formula  space group  case  method  cell volume per atom [A^3/atom]  observed
Sn2PtSe6  P-3m1  -  BEEF-vdW  27.7  -
kesterite CdCu₂GeSe₄  I4̄  -  DFT-r2SCAN  23.2  -
rhombohedral Cd₅Mg₃Se₆Te₂  R3m  -  DFT-PBEsol  28.9  -
orthorhombic C₂N₂Se₃  Pnma  at 2 GPa  r2SCAN+D3(BJ)  18.9  C2N2Se3 (Pnma) at ambient pressure: volume 21.32 Å³/atom (125 K, diffraction)